Task: estimate the r2SCAN result for Li₂Si₂O₅ (Ccc2, orthorhombic) (temperature: 300).
Answer: lattice thermal conductivity along the most conductive direction at room temperature (BTE, r2SCAN) 10.31 W/(m·K), average lattice thermal conductivity κL at room temperature without isotope scattering (Boltzmann transport equation, r2SCAN) 8.62 W/(m·K), four-phonon contribution to the total scattering rate of heat-carrying phonons at room temperature (BTE, r2SCAN) 16 % and phonon mean free path at which the normalized cumulative κL reaches 0.5 (BTE with r2SCAN, T = 300 K) 73.9 nm

Q: What does r2SCAN's bands with HSE06's correction to the gap (with spin-orbit coupling) give for VNa₃S₄ (I4̄3m, cubic) (temperature: 600, doping: 21)?
A: The calculated Eg with SOC (negative values indicate band overlap) is 1.94 eV.

Q: What does r2SCAN give for HgZn3 (P63/mmc)?
A: The mass density is 9.56 g cm⁻³, the E_compound − E_competing phases is 88 meV/atom, the E_coh is 1.13 eV per atom and the density of states at the Fermi level is 0.23 per eV per atom.

Q: What does RPBE against the same mixture give for LiAlS4 (P21/c) (compare: mixture)?
A: The E_RPBE(compound) − E_RPBE(competing-phase mixture) is 196 meV/atom.

Task: estimate the PBEsol result for ZrYB₄ (P6/mmm, hexagonal).
Answer: phonon-limited resistivity along the most conductive direction at room temperature 7.54 micro-ohm cm, resistivity anisotropy ρ_max/ρ_min 1.43 and square-wire resistivity ρ (w = 8 nm, T = 300 K) 19.4 micro-ohm cm

Task: estimate the derived from harmonic phonons (r2SCAN+U, with PBE+U's Born charges) result for MnNa₂TeO₆ (R3, rhombohedral).
Answer: r2SCAN+U lattice heat capacity per unit volume at 298 K in the harmonic approximation 2.56 MJ/(m³·K)

Q: What does r2SCAN+rVV10 give for NiMo₂TiB₃ (Cmcm, orthorhombic)?
A: The mean atomic volume is 10.2 Å^3/atom.

Q: What does r2SCAN give for CdNaP (P4/nmm, tetragonal)?
A: The mass density is 4.17 g cm⁻³, the E_compound − E_competing phases is 40 meV/atom and the E_coh is 2.26 eV per atom.

Q: What does r2SCAN give for La₂LiSbO₆ (C2/m, monoclinic)?
A: The mean atomic volume is 12.7 Å^3/atom.
Experiment gives La2LiSbO6 (P21/c) a volume of 12.81 Å³/atom (diffraction).

Task: estimate the r2SCAN+rVV10 result for CsOH (Cmc2₁, orthorhombic).
Answer: formation enthalpy -1.47 eV per atom
Experiment gives CsOH (Cmcm) a formation enthalpy of -417.2 kJ/mol (298 K).

Task: estimate the HSE06 result for CrAcS₃ (Imma, orthorhombic).
Answer: calculated band-gap energy 1.48 eV

Q: What does r2SCAN give for NaBO2 (R-3c)?
A: The optical dielectric constant is 2.37, the min. optical phonon freq. is 61 1/cm, the highest Γ-point phonon frequency including LO–TO splitting is 1582 1/cm and the dielectric factor 1/ε∞ − 1/ε0 in the Fröhlich coupling is 0.274.

Q: What does rev-vdW-DF2 give for BiLiOBr₂ (P4/nmm, tetragonal)?
A: The magnetization M is 0.00 μ_B/atom.

Task: estimate the an independent-particle absorption spectrum (r2SCAN, shifted to HSE06's gap) result for HfSb2O6 (P3).
Answer: birefringence at a wavelength of 589 nm 0.078, refractive index at 589 nm 2.22 and calculated blueshift of the optical absorption onset from the electronic band gap 0.10 eV

Task: estimate the r2SCAN result for Na2PdF (R-3m).
Answer: magnetization M 0.00 μ_B/atom

Task: estimate the r2SCAN result for NaCl-type InTe.
Answer: unscreened plasma frequency ωp from the r²SCAN functional 6.62 eV, electrical resistivity of a square nanowire 8 nm wide at room temperature (r2SCAN) 35.2 micro-ohm cm, phonon-limited resistivity at 77 K from the Ziman formula (r2SCAN) 5.49 micro-ohm cm, temperature coefficient of resistivity (TCR) due to electron-phonon scattering at room temperature, calculated with r2SCAN 0.34 % per K, r2SCAN Drude scattering time τ at room temperature 4.5 fs and ratio of the largest to the smallest principal resistivity calculated with r2SCAN 1

Q: What does PBEsol give for shandite (Pb₂Ni₃S₂)?
A: The square-wire resistivity ρ (w = 8 nm, T = 300 K) is 145.7 micro-ohm cm.

Q: What does HSE06 give for CdBiO₂Cl (P2₁/m, monoclinic)?
A: The calculated band-gap energy is 4.12 eV.

Q: What does r2SCAN, of the electrons alone, at long wavelengths give for ZnBa₂O₃ (Cmcm, orthorhombic)?
A: The refractive index n is 1.994 and the Δn is 0.137.

Q: What does r2SCAN give for W₃O₁₂B₂ (P31m, trigonal)?
A: The magnetization M is 0.00 μ_B/atom.

Task: estimate the r2SCAN result for IrLaGe₂ (Cmcm, orthorhombic).
Answer: mass density 9.48 g cm⁻³, E_compound − E_competing phases -24 meV/atom, E_coh 5.60 eV per atom and density of states at the Fermi level 0.45 per eV per atom

Task: estimate the r2SCAN result for Ti₂NdNaO₆ (Pmn2₁, orthorhombic).
Answer: mass density 5.25 g cm⁻³ and E_compound − E_competing phases -1 meV/atom

Task: estimate the r2SCAN result for Zn₂CaP₂ (P3̄m1, trigonal).
Answer: mean atomic volume 19.0 Å^3/atom
Experiment gives Zn2CaP2 (P-3m1) a volume of 19.31 Å³/atom (diffraction).

Task: estimate the HSE06 result for Bi₃CsO₄I₂ (Amm2, orthorhombic).
Answer: calculated band-gap energy 2.54 eV